First-principles data

## Ga2AsBi (P-4m2, #115)
DFT-PBE results
cell length a: 4.310 Å
lattice parameter c: 6.121 Å

## ordered NbAs0.25P0.75 (Pmm2, #25), -2% biaxial strain in the (001) plane, {001} in the parent tetragonal cell
DFT-PBEsol results
cell length a: 3.271 Å
lattice parameter b: 3.290 Å
lattice parameter c: 11.61 Å

## Sc2YN3 (Immm, #71)
DFT-PBEsol results
cell length a: 3.247 Å
lattice parameter b: 4.627 Å
lattice parameter c: 9.768 Å
volumetric mass density: 4.997 g/cm³
average nearest-neighbour interatomic distance: 2.254 Å
min. internuclear distance: 2.225 Å

## ordered In0.5Ga0.5Se (P3m1, #156)
r²SCAN+D3(BJ) results
cell length a: 3.880 Å
lattice parameter c: 16.52 Å
volumetric mass density: 5.282 g/cm³
average nearest-neighbour interatomic distance: 2.555 Å
mean layer spacing: 8.259 Å

## Na2MnCl4 (Pbam)
DFT-PBEsol results
cell length a: 6.897 Å
lattice parameter b: 11.76 Å
lattice parameter c: 3.810 Å
volumetric mass density: 2.608 g/cm³
average nearest-neighbour interatomic distance: 2.579 Å
min. internuclear distance: 2.454 Å
measured: a = 6.93, b = 11.86, c = 3.86 Å (diffraction, on the paper's own axes), density 2.53 g/cm³ (Sr2PbO4 type, single crystal, flotation in toluene)

## Pb5SnS4Se2 (P1), Bi substituting for Pb (site 5 of 5), 1 in 15
DFT-PBEsol results
cell length a: 4.194 Å
lattice parameter b: 8.431 Å
lattice parameter c: 9.398 Å
mean distance between the dopant and its 6 nearest neighbours: 2.885 Å
atomic volume change ΔΩ/Ω0: -0.150 %

## ordered W0.25Mo0.75S2 (Cm, #8), niobium dopant on a molybdenum site (NbMo) (site 2 of 2), 1 in every 6 substituted
r²SCAN+D3(BJ) results
cell length a: 6.393 Å
lattice parameter b: 24.38 Å
lattice parameter c: 3.196 Å
mean distance between the dopant and its 6 nearest neighbours: 2.435 Å
atomic volume change ΔΩ/Ω0: 0.492 %

## CuSc3S3Se2 (P-62m, #189)
DFT-PBE results
cell length a: 8.648 Å
lattice parameter c: 4.130 Å
volumetric mass density: 2.809 g/cm³
average nearest-neighbour interatomic distance: 2.371 Å
mean nearest-neighbour (NN) distance of selenium for a coordination number of 3: 2.642 Å

## PtF4 (Fdd2, #43)
DFT-PBE results
cell length a: 9.483 Å
lattice parameter b: 9.593 Å
lattice parameter c: 6.042 Å
volumetric mass density: 6.551 g/cm³
average nearest-neighbour interatomic distance: 1.928 Å
min. internuclear distance: 1.884 Å
measured: a = 9.284, b = 9.59, c = 5.712 Å (293 K, diffraction, on the paper's own axes), density 7.08 g/cm³

## orthorhombic PtSi (Pnma)
DFT-PBE results
cell length a: 5.656 Å
lattice parameter b: 3.635 Å
lattice parameter c: 5.985 Å
measured: a = 5.577 Å (diffraction, on the paper's own axes)

## NiCoSi4 (P4/mmm, #123), germanium dopant on a silicon site (GeSi), dopant: Ge, 12.5%
DFT-PBEsol results
cell length a: 3.793 Å
lattice parameter c: 5.389 Å
mean distance between the dopant and its 10 nearest neighbours: 2.558 Å
atomic volume change ΔΩ/Ω0: 2.135 %

## GaB5As6 (Cm, #8)
DFT-r2SCAN results
cell length a: 13.04 Å
lattice parameter b: 3.457 Å
lattice parameter c: 8.332 Å
volumetric mass density: 5.272 g/cm³
average nearest-neighbour interatomic distance: 2.097 Å
lattice parameter β (conventional cell): 106.0 deg

## PdCaF6 (R-3, #148), lutetium dopant on a calcium site (LuCa), 1 in every 4 substituted
DFT-PBEsol results
cell length a: 5.254 Å
lattice parameter c: 14.53 Å
mean distance between the dopant and its 6 nearest neighbours: 2.136 Å
atomic volume change ΔΩ/Ω0: 1.085 %

## ordered Si0.5Sn0.5 (Imm2, #44)
DFT-r2SCAN results
cell length a: 4.213 Å
lattice parameter b: 4.259 Å
lattice parameter c: 18.11 Å

## ordered Hf0.5Zr0.5N (P-3m1, #164)
DFT (LDA) results
cell length a: 3.122 Å
lattice parameter c: 10.77 Å

## ordered W0.5Mo0.5O2 (P-6m2, #187)
PBE+D3(BJ) results
cell length a: 2.823 Å
lattice parameter c: 9.999 Å